DFT results

revPBE run on Ni2AuSb [Fm-3m] finished: theoretical band gap = 0.0 eV
HSE06@PBE run on Te2MoO9 [P-3m1], at 15 GPa finished: theoretical band gap = 2.7 eV
hybrid DFT (HSE06) run on MgCdTe2 [P-4m2] finished: theoretical band gap = 2.3 eV
B3LYP run on half-Heusler FeNbSb, +4.5% shear strain between [001] and [110] finished: theoretical band gap = 1.6 eV; vs expt.: unstrained FeNbSb (F-43m): band gap = 0.51 eV (at an unstated temperature, from high-temperature transport measurements)
DFT (PBE) run on TaRb3Se4 [I-42m] finished: theoretical band gap = 2.3 eV
hybrid DFT (HSE06) run on In2SeS [P-6m2], -1.5% uniaxial strain along [11-20] finished: theoretical band gap = 1.2 eV
DFT (PBE) run on SnZrPb2O6 [I4mm] finished: theoretical band gap = 2.4 eV
DFT (PBE) run on GeSi2O6 [C222] finished: theoretical band gap = 4.5 eV
DFT (r2SCAN) run on ordered BaZr0.5Hf0.5O3 [Fm-3m] finished: theoretical band gap = 3.9 eV
DFT (PBEsol) run on CuPt-ordered In0.5Ga0.5P [R3m], on the lattice of InAlP2 finished: theoretical band gap = 0.6 eV; vs expt.: unstrained In0.5Ga0.5P (R3m): band gap = 1.8 eV (spontaneously ordered sample, approximate value)
PBEsol+U run on VPb2ScO6 [P4/mmm] finished: theoretical band gap = 0.0 eV
hybrid DFT (HSE06) run on BN [F-43m] finished: theoretical band gap = 5.9 eV; vs expt.: band gap = 6.4 eV (zincblende, 300 K)
DFT (PBE) run on FeScLa2O6 [R-3], at 5 GPa finished: theoretical band gap = 0.0 eV
LAK run on ordered Sn0.375Si0.125Ge0.5 [P-43m], -1.2% biaxial strain in the (001) plane finished: theoretical band gap = 0.4 eV
HSE06@PBE run on BiAlO4 [P3_121] finished: theoretical band gap = 2.8 eV
RPBE run on GeSc2Se2Te2 [Imm2], -3.6% uniaxial strain along [001] finished: theoretical band gap = 0.4 eV